| Formula | Space group | Case | Method | Result | experiment |
|---|---|---|---|---|---|
| Ta2Nb3N5 | C2/m | - | PBEsol | volume 11 Å³ per atom | - |
| indium monotelluride | - | two-dimensional structure | PET-OMAD-S (machine-learned potential) | mean in-plane Young's modulus of the sheet 15.31 N/m | - |
| AlB2N2P | P3m1 | - | revTPSS | mean electron mass 0.51 electron masses | - |
| HfZrSi2O8 | C222, no. 21 | - | HSE06 | calculated band gap 5.3 eV | - |
| ZrRuCo5Ge6 | Cmm2 | -1.5% biaxial strain in the (010) plane | PBEsol | density of states within about 0.4 eV of the Fermi level 0.716 states/eV per atom; energy relative to the unstrained cell 8.071 meV/atom; mean in-plane stress, positive in tension -6.685 GPa | - |
| wurtzite aluminum antimonide | P63mc, no. 186 | ε_biax = +1% in the (11-20) plane | PET-OMat-S (machine-learned potential) | volume 31 Å³ per atom | unstrained AlSb (F-43m): volume = 28.86 Å³/atom (diffraction) |
| Ba2GaVO6 | Pmm2, no. 25 | - | r2SCAN | calculated smallest direct gap 1.803 eV | - |
| AgCu7O4 | P2/m, no. 10 | - | r2SCAN | hole mass (harmonic mean over directions) 0.809 m_e | - |